| Formula | Symmetry | System | experimental value | Functional | Result |
|---|---|---|---|---|---|
| ordered Mg₀.₂Zn₀.₈O | No. 119 | - | - | MACE-MPA-0 (machine-learned potential) | elastic stiffness coefficient c44 66.65 GPa |
| MoWZrC₂ | No. 160 | - | - | PET-OMat-S (machine-learned potential) | elastic stiffness coefficient c44 103.2 GPa; Poisson's ratio (Hill) 0.281; speed of sound (longitudinal, polycrystalline) 6.016 km s⁻¹; polycrystalline shear wave velocity 3.321 km s⁻¹; elastic Debye temperature θ_D 469.8 K |
| Sr2TiNbO6 | P4/mmm | - | - | SevenNet-0 (machine-learned potential) | elastic stiffness coefficient c44 67.21 GPa |
| Hf₂SnBaO₆ | No. 123 | - | - | MACE-MPA-0 (machine-learned potential) | elastic stiffness coefficient c44 57.01 GPa; Poisson's ratio (Hill) 0.300; speed of sound (longitudinal, polycrystalline) 5.786 km s⁻¹; polycrystalline shear wave velocity 3.093 km s⁻¹; elastic Debye temperature θ_D 421.2 K |
| ZnSnO3 | R3m | - | - | SevenNet-l3i5+D3(BJ) (machine-learned potential) | elastic stiffness coefficient c44 45.00 GPa; Poisson's ratio (Hill) 0.393 |
| wurtzite Si₀.₅Ge₀.₅ | No. 186 | - | - | GFN1-xTB (tight binding) | elastic stiffness coefficient c44 29.94 GPa; Poisson's ratio (Hill) 0.284; Vickers hardness predicted by an empirical model 5.761 GPa; speed of sound (longitudinal, polycrystalline) 5.919 km s⁻¹; polycrystalline shear wave velocity 3.251 km s⁻¹; elastic Debye temperature θ_D 378.5 K |
| L10 PtPd | P4/mmm | - | - | PET-OMAD-S (machine-learned potential) | elastic stiffness coefficient c44 71.60 GPa |
| PdPt₂Co₃ | No. 123 | - | - | EAM (force field) | elastic stiffness coefficient c44 97.33 GPa |
| ZrV3N4 | Pm-3m | on the lattice of Hf3ZrN4 | - | PBEsol | elastic stiffness coefficient c44 89.25 GPa; maximum spin magnetic moment on a single atom 1.255 Bohr magnetons; Poisson's ratio (Hill) 0.156; speed of sound (longitudinal, polycrystalline) 5.778 km s⁻¹; polycrystalline shear wave velocity 3.688 km s⁻¹; elastic Debye temperature θ_D 534.6 K |
| Mo3InTe3 | P63/m | - | - | PET-OMAD-S (machine-learned potential) | elastic stiffness coefficient c44 24.78 GPa; Poisson's ratio (Hill) 0.244; speed of sound (longitudinal, polycrystalline) 3.003 km s⁻¹; polycrystalline shear wave velocity 1.747 km s⁻¹; elastic Debye temperature θ_D 198.2 K |
| FeNiSi4 | R-3m | - | - | MACE-MPA-0 (machine-learned potential) | elastic stiffness coefficient c44 33.55 GPa; Poisson's ratio (Hill) 0.369; speed of sound (longitudinal, polycrystalline) 6.579 km s⁻¹; polycrystalline shear wave velocity 2.999 km s⁻¹; elastic Debye temperature θ_D 424.6 K |
| CdMg6Se3Te4 | R3m | - | - | PET-OMat-S (machine-learned potential) | elastic stiffness coefficient c44 11.30 GPa; Poisson's ratio (Hill) 0.343; speed of sound (longitudinal, polycrystalline) 3.812 km s⁻¹; polycrystalline shear wave velocity 1.865 km s⁻¹; elastic Debye temperature θ_D 197.7 K |
| Sn₂Mo | No. 180 | using the MoPb₂ cell parameters | - | LDA | elastic stiffness coefficient c44 55.78 GPa; Poisson's ratio (Hill) 0.235; speed of sound (longitudinal, polycrystalline) 4.015 km s⁻¹; polycrystalline shear wave velocity 2.362 km s⁻¹; elastic Debye temperature θ_D 282.4 K |
| SnCSi₆ | No. 160 | - | - | PBE | elastic stiffness coefficient c44 53.01 GPa; Poisson's ratio (Hill) 0.245; Vickers hardness predicted by an empirical model 8.531 GPa; speed of sound (longitudinal, polycrystalline) 7.176 km s⁻¹; polycrystalline shear wave velocity 4.170 km s⁻¹; elastic Debye temperature θ_D 515.2 K |
| GaInBAs₃ | No. 156 | - | - | SevenNet-l3i5 (machine-learned potential) | elastic stiffness coefficient c44 19.95 GPa |
| Cs3CdCl5 | I4/mcm | - | - | SevenNet-l3i5+D3(BJ) (machine-learned potential) | elastic stiffness coefficient c44 9.17 GPa; Poisson's ratio (Hill) 0.273; speed of sound (longitudinal, polycrystalline) 2.448 km s⁻¹; polycrystalline shear wave velocity 1.369 km s⁻¹; elastic Debye temperature θ_D 137.8 K |
| TiTaO4 | I-4m2 | - | - | MACE-MPA-0 (machine-learned potential) | elastic stiffness coefficient c44 34.07 GPa; Poisson's ratio (Hill) 0.422 |
| Co₂CeGeSi | No. 107 | - | - | MACE-MPA-0 (machine-learned potential) | elastic stiffness coefficient c44 76.19 GPa |
| SrBaSbCl | No. 123 | - | - | PET-OMat-S (machine-learned potential) | elastic stiffness coefficient c44 9.76 GPa; Poisson's ratio (Hill) 0.267; speed of sound (longitudinal, polycrystalline) 3.406 km s⁻¹; polycrystalline shear wave velocity 1.920 km s⁻¹; elastic Debye temperature θ_D 189.6 K |
| Ag₂GeWSe₆ | No. 146 | - | - | PET-OMat-S (machine-learned potential) | elastic stiffness coefficient c44 3.95 GPa |
| Zr₂HfCN₂ | No. 164 | - | - | PET-OMat-S (machine-learned potential) | elastic stiffness coefficient c44 159.7 GPa; Poisson's ratio (Hill) 0.233; speed of sound (longitudinal, polycrystalline) 6.885 km s⁻¹; polycrystalline shear wave velocity 4.060 km s⁻¹; elastic Debye temperature θ_D 579.7 K |
| Al₂NP | No. 160 | - | - | PET-OMat-S (machine-learned potential) | elastic stiffness coefficient c44 55.21 GPa |
| vanadium metal | No. 229 | - | C44 42.6 GPa (bcc, 298 K), Poisson's ratio 0.365 (bcc), longitudinal speed of sound 6023 m/s (293 K), transverse speed of sound 2.8 km/s (isotropic average of ultrasonic elastic constants of Katahara et al.), Debye temperature 390 K (bcc, 298 K, calorimetric) | LDA | elastic stiffness coefficient c44 9.47 GPa; Poisson's ratio (Hill) 0.441; speed of sound (longitudinal, polycrystalline) 6.014 km s⁻¹; polycrystalline shear wave velocity 1.948 km s⁻¹; elastic Debye temperature θ_D 284.3 K |
| TiCo6Si6 | P6/mmm | - | - | SevenNet-l3i5 (machine-learned potential) | elastic stiffness coefficient c44 80.81 GPa; Poisson's ratio (Hill) 0.317; speed of sound (longitudinal, polycrystalline) 7.305 km s⁻¹; polycrystalline shear wave velocity 3.781 km s⁻¹; elastic Debye temperature θ_D 554.0 K |